DFT results

Cu (R-3m) was studied in PBEsol, where its volume per atom equals 11.3 Å^3/atom. In the lab, Cu (Fm-3m) shows a volume of 11.79 Å³/atom (293 K, diffraction).
Within PBEsol, Fe8Co2AlSn (I4/mmm) is found to have a volume per atom of 11.7 Å^3/atom.
Within r2SCAN+D3(BJ), CuSiO3 (Pmma) (-3% uniaxial strain along [010]) (remark: not the ground state) is found to have a volume per atom of 11.1 Å^3/atom. As measured, unstrained CuSiO3 (R-3) has a volume of 15.50 Å³/atom (diffraction).
Within HSE06, tetragonal Au2 Pt3 Rh3 Zn4 (#139) (-1.6% strain applied along the [001] axis) is found to have a volume per atom of 14.5 Å^3/atom.
rhombohedral Pb2 S2 Se3 Zn3 (#160) was studied in HSE06, where its volume per atom equals 27.1 Å^3/atom.
Within PET-OMAD-S (machine-learned potential), orthorhombic Al2 Ga1 In3 P6 (#25) is found to have a volume per atom of 22.7 Å^3/atom.
Within PBEsol, PbGe3Si (Imm2) (-1.5% uniaxial strain along [010]) is found to have a volume per atom of 25.2 Å^3/atom.
Within WC, trigonal Bi1 Ga1 In1 P1 (#156) is found to have a volume per atom of 28.3 Å^3/atom.
Within PBEsol+D3(BJ), orthorhombic fluorine (#64) (under 3 GPa pressure) is found to have a volume per atom of 11.2 Å^3/atom.
Within LDA, tungstenite (tungsten disulfide) (#194) (under 4.5 GPa pressure) is found to have a volume per atom of 16.1 Å^3/atom. In the lab, WS2 (P63/mmc) at ambient pressure shows a volume of 17.68 Å³/atom (diffraction).
ε-Bi2O3 (Pccn) (-1.5% biaxial strain in the (100) plane) was studied in LDA, where its volume per atom equals 16.8 Å^3/atom. Experimentally, unstrained Bi2O3 (Pccn) has a volume of 17.62 Å³/atom (293 K, diffraction).
Within PBEsol, monoclinic B1 Ga3 Lu1 Y3 (#8) is found to have a volume per atom of 21.0 Å^3/atom.
Within PBEsol, hexagonal platinum monoboride (#194) is found to have a volume per atom of 10.8 Å^3/atom. When it is measured, the volume is 9.91 Å³/atom (diffraction).
orthorhombic C1 Ge2 Si1 (#25) was studied in GAM, where its volume per atom equals 16.5 Å^3/atom.
orthorhombic Cs1 Cu1 F5 (#71) was studied in HISS, where its volume per atom equals 16.8 Å^3/atom.
tetragonal Ag1 Cl1 Cs2 (#123) was studied in r2SCAN, where its volume per atom equals 39.3 Å^3/atom.
trigonal ordered Na0.5Li0.5BeSb (#164) was studied in AM05, where its volume per atom equals 19.6 Å^3/atom.
tetragonal C1 Si7 (#115) was studied in PBEsol, where its volume per atom equals 17.2 Å^3/atom.
orthorhombic Ca1 Mg1 N4 Sr2 Zn2 (#38) was studied in PET-OMAD-S (machine-learned potential), where its volume per atom equals 16.6 Å^3/atom.
tetragonal ordered In0.5Al0.5Sb (#115) ((001) in-plane biaxial strain of -1.6%) was studied in PET-MAD-S 1.6+D3(BJ) (machine-learned potential), where its volume per atom equals 31.2 Å^3/atom.
PdNiSn (P4/nmm) was studied in r2SCAN-L, where its volume per atom equals 16.2 Å^3/atom.
Within WC, tetragonal Ca1 Mg1 Se2 (#123) is found to have a volume per atom of 23.0 Å^3/atom.
Within SOGGA, trigonal ordered K0.5Na0.5ZnSb (#164) is found to have a volume per atom of 27.2 Å^3/atom.
Within rVV10, monoclinic Ga1 S2 Sb3 Se2 Te2 (#8) is found to have a volume per atom of 28.7 Å^3/atom.
Within PET-MAD-S 1.6 (machine-learned potential), monoclinic Cd2 Hf1 O4 (#12) ((001) in-plane biaxial strain of +2.25%) is found to have a volume per atom of 13.8 Å^3/atom.
Li2RbPSe2S2 (Fmm2) was studied in vdW-DF-C09, where its volume per atom equals 23.4 Å^3/atom.
Within r2SCAN+rVV10, tetragonal Ca2 La1 Nb1 O6 (#87) is found to have a volume per atom of 14.4 Å^3/atom.
RbSnInBr4Cl2 (C2) was studied in r2SCAN, where its volume per atom equals 37.3 Å^3/atom.
Within MACE-MPA-0 (machine-learned potential), tetragonal In1 N4 Sc2 Y1 (#119) ((001) in-plane biaxial strain of -1.6%) is found to have a volume per atom of 12.5 Å^3/atom.
Within BLYP, rhombohedral cesium hydride (#160) is found to have a volume per atom of 35.6 Å^3/atom. In experiments on CsH (Fm-3m), the volume is 32.40 Å³/atom (diffraction).
tetragonal Ag1 B2 Cu1 S4 (#82) was studied in PET-OMat-S+D3(BJ) (machine-learned potential), where its volume per atom equals 14.7 Å^3/atom.
orthorhombic C1 Si1 Ti2 (#44) was studied in r2SCAN+rVV10+SOC, where its volume per atom equals 12.2 Å^3/atom.